Simulation summary

CHGNet 0.3.0+D3(BJ) (machine-learned potential) gives TaNO in C2/m a mean atomic volume of 13.5 Å^3/atom. As measured, it has a volume of 13.51 Å³/atom (diffraction).
r²SCAN+D3(BJ) gives NbSSe3Ti in P3m1 a DOS within ~0.2 eV of EF of 0.511 states/eV per atom.